When an ultrathin sheet of magnesium tin oxide (MgSn₅O₆) (space group Cm) (2-layer slab) is calculated with HSE03, the calculated band gap is 2.04 eV. We ran DFT-PBEsol on the (112̄0) surface of tantalum phosphide (TaP) (space group P6̄m2) (11.6 Å thick layer) and found that its calculated band gap is 0.00 eV. In experiments on bulk TaP (I41md), the band gap is 0 eV (metallic, no gap).